DFT results

MnCoPtNi [#47]
functional: rev-vdW-DF2
theoretical band-gap energy: 0.00 eV

zinc selenide (ZnSe)
functional: hybrid DFT (HSE06)
theoretical band-gap energy: 2.49 eV
experimental value: band gap 2.67 eV (zincblende)

rock-salt cadmium selenide, uniaxial strain ∥ [111]: +3.6%, transverse dimensions constant
functional: SCAN
theoretical band-gap energy: 0.00 eV
experimental value: unstrained CdSe (wurtzite, P63mc): band gap 1.73 eV (at Γ)

Cd6SeS2Te3 [P31m]
functional: PBE+D3(BJ)
remark: doubtful: the gap is so narrow that the bands may be crossed or inverted
theoretical band-gap energy: 0.09 eV

CuAg2TeS3I [#8]
functional: mBJ
theoretical band-gap energy: 1.32 eV

SnGeSi6O16 [#5]
functional: DFT (PBEsol)
theoretical band-gap energy: 3.93 eV

tungsten disulfide (WS2) [#194], +3% biaxial strain parallel to (0001), zero out-of-plane strain
functional: DFT (r2SCAN)
theoretical band-gap energy: 0.72 eV
experimental value: unstrained WS2 (P63/mmc): band gap 1.4 eV (bulk, indirect)

Sr2ZrIrO6 [#123]
functional: SCAN
theoretical band-gap energy: 0.00 eV

InGa2N3 [#156]
functional: HSE06@PBE
theoretical band-gap energy: 1.57 eV

CsRbMg2Cl6 [#187], -3% biaxial strain parallel to (0001), zero out-of-plane strain
functional: DFT (PBEsol)
theoretical band-gap energy: 4.90 eV

cubic CsMnF3 [Pm-3m]
functional: DFT (PBEsol)
remark: not the ground state
theoretical band-gap energy: 1.75 eV

baddeleyite (zirconium dioxide), [100] axis strained uniaxially by +2.4%
functional: HSE06@PBE
theoretical band-gap energy: 5.51 eV
experimental value: unstrained ZrO2 (P21/c): band gap 5.5 eV